When Li2Zn2InSb (R3m, rhombohedral) is calculated with DFT (LDA), the cell volume per atom is 19.1 A^3/atom.

When unstrained LiF (Fm-3m) is measured, the volume is 8.17 Å³/atom (diffraction). We ran DFT-r2SCAN on rock-salt lithium fluoride (+0.5% strain applied along the [001] axis) and found that its cell volume per atom is 8.2 A^3/atom.

When ordered Sn0.75Si0.25C (P-43m, cubic) (+0.8% (001) biaxial strain) is calculated with SevenNet-l3i5 (machine-learned potential), the cell volume per atom is 14.8 A^3/atom.

We ran MACE-MPA-0 (machine-learned potential) on AuPdIn8 (C222) and found that its cell volume per atom is 25.1 A^3/atom.